{"compound": "ordered Cs0.6K0.4Cl", "space_group": "P4/mmm", "method": "PBE", "remark": "doubtful", "directionally averaged hole effective mass (harmonic mean) [m_0]": 1.848}
{"compound": "Cs4P2S5", "space_group": "Cm", "method": "HSE06", "calculated lowest direct band-gap energy E_dir [eV]": 3.107}
{"compound": "Bi2SiO5", "space_group": "Cmc21", "method": "PBE", "calculated lowest direct band-gap energy E_dir [eV]": 2.735}
{"compound": "ordered MoS0.5Se1.5", "space_group": "P3m1", "method": "rev-vdW-DF2", "density ρ [g/cm^3]": 6.511, "mean nearest-neighbour distance [angstrom]": 2.513, "a [angstrom]": 3.258, "c-axis lattice parameter [angstrom]": 12.79, "average distance from the Mo site to its 6 nearest neighbors [angstrom]": 2.526}
{"compound": "ZB gallium arsenide", "system": "-2.4% biaxial strain in the (001) plane, other dimensions held", "method": "HSE06@PBE", "calculated lowest direct band-gap energy E_dir [eV]": 1.233, "expt.": "unstrained GaAs (zincblende, F-43m): band gap 1.42 eV (297 K, earlier measurement quoted from literature)"}
{"compound": "Mn2Ni", "space_group": "P4/nmm", "method": "MACE-MPA-0 (machine-learned potential)", "remark": "without LO-TO splitting", "top zone-centre optical mode [cm⁻¹]": 216}
{"compound": "CuC5N3H4S", "space_group": "P21", "system": "at 2 GPa", "method": "r2SCAN+D3(BJ)", "remark": "doubtful", "effective mass of electrons [m_0]": 3.71}
{"compound": "In3Al2BN6", "space_group": "P31m", "system": "-0.5% uniaxial strain along [0001]", "method": "PET-MAD-S 1.6 (machine-learned potential)", "energy difference ΔE with respect to the unstrained lattice [meV per atom]": 0.313, "uniaxial stress (+ tensile, − compressive) [GPa]": -1.688}
{"compound": "NbAg", "space_group": "P4/mmm", "system": "on the lattice of NbRu", "method": "rSCAN", "remark": "doubtful", "average electron speed at the Fermi level [10⁵ m/s]": 3.785}
{"compound": "Li4Cd2SnGeS8", "space_group": "Pm", "system": "at 2 GPa", "method": "r2SCAN", "V/N [Å3/atom]": 21.1}
{"compound": "Ga3Al3P4As2", "space_group": "Pmm2", "method": "PET-OMat-S (machine-learned potential)", "V/N [Å3/atom]": 21.8}
{"compound": "Sb2POBr", "space_group": "P4/nmm", "method": "PBEsol", "calculated E_g [eV]": 0.00}
{"compound": "Mg4HfSiO8", "space_group": "F-43m", "method": "PBEsol", "effective mass of electrons [m_0]": 0.38}
{"compound": "Mo6Cr6Fe", "space_group": "R-3m", "method": "PBE", "largest on-site spin moment [μB]": 0.000}
{"compound": "La2PdO4", "space_group": "Cmce", "method": "SevenNet-l3i5 (machine-learned potential)", "V/N [Å3/atom]": 15.3, "expt.": "La2PdO4 (I4/mmm): volume 14.82 Å³/atom (diffraction)"}
{"compound": "Cs2SnGeBr6", "space_group": "P4/m", "system": "+1.6% biaxial strain in the (100) plane", "method": "PBEsol", "energy difference ΔE with respect to the unstrained lattice [meV per atom]": 2.094, "average of the two in-plane principal stresses (tension taken as positive) [GPa]": 0.608}
{"compound": "SnGe2O6", "space_group": "C222", "method": "rigid-ion Morse (force field)", "remark": "without LO-TO splitting", "top zone-centre optical mode [cm⁻¹]": 1037}
{"compound": "ordered W0.5Mo0.5S2", "space_group": "R3m", "system": "+3% uniaxial strain along [1-100]", "method": "PBE+D3(BJ)", "average transverse strain [%]": -0.625}
{"compound": "ordered AlP0.75As0.25", "space_group": "Amm2", "method": "PET-OMAD-S (machine-learned potential)", "V/N [Å3/atom]": 21.0}
{"compound": "GaBP2", "space_group": "R3m", "method": "PW91", "bulk elastic modulus [GPa]": 100}
{"compound": "GaSBr", "space_group": "Pmmn", "method": "rSCAN", "remark": "doubtful: it includes the strain energy of another functional's geometry", "ΔH_f [eV per atom]": -0.83}
{"compound": "ordered Ga0.5Al0.5P", "space_group": "R3m", "method": "GFN1-xTB (tight binding)", "bulk elastic modulus [GPa]": 69}
{"compound": "Sc2InN3", "space_group": "I4/mmm", "method": "LDA", "min. optical phonon freq. at Γ (imag. as negative) [cm⁻¹]": 132.0}
{"compound": "PbGeC2", "space_group": "P-4m2", "method": "PBEsol", "calculated E_g [eV]": 0.46}
{"compound": "Pb3SnTe4", "space_group": "P4/mmm", "system": "+1.2% biaxial strain in the (001) plane", "method": "PBE", "effective mass of electrons [m_0]": 0.13}
{"compound": "SnReSe2Te2", "space_group": "Pm", "method": "r2SCAN+rVV10", "calculated E_g [eV]": 0.00}
{"compound": "Ge2Ga2Te5", "space_group": "P-3m1", "system": "on the lattice of Ge2Sb2Te5", "method": "rVV10", "min. optical phonon freq. at Γ (imag. as negative) [cm⁻¹]": -82.62}
{"compound": "PbCd3Se4", "space_group": "Cm", "system": "+2.4% biaxial strain in the (100) plane", "method": "LDA", "remark": "doubtful: the k-points may have missed a band edge, or a crossing of bands", "effective mass of electrons [m_0]": 0.26}
{"compound": "rock-salt titanium nitride", "space_group": "Fm-3m", "system": "+1.6% uniaxial strain along [111]", "method": "LDA", "V/N [Å3/atom]": 9.2, "expt.": "unstrained TiN (Fm-3m): volume 9.49 Å³/atom (diffraction)"}
{"compound": "wurtzite ZnO", "space_group": "P63mc", "system": "-1.6% biaxial strain in the (0001) plane", "method": "PBEsol", "energy difference ΔE with respect to the unstrained lattice [meV per atom]": 4.111, "average of the two in-plane principal stresses (tension taken as positive) [GPa]": -3.506}
{"compound": "K2PbGeO4", "space_group": "C2", "method": "mBJ", "remark": "doubtful", "directionally averaged hole effective mass (harmonic mean) [m_0]": 4.553}
{"compound": "As2Se3", "space_group": "C2/m", "system": "-2% uniaxial strain along [001]", "method": "LDA", "remark": "doubtful: the k-points may have missed a band edge, or a crossing of bands", "directionally averaged hole effective mass (harmonic mean) [m_0]": 0.190}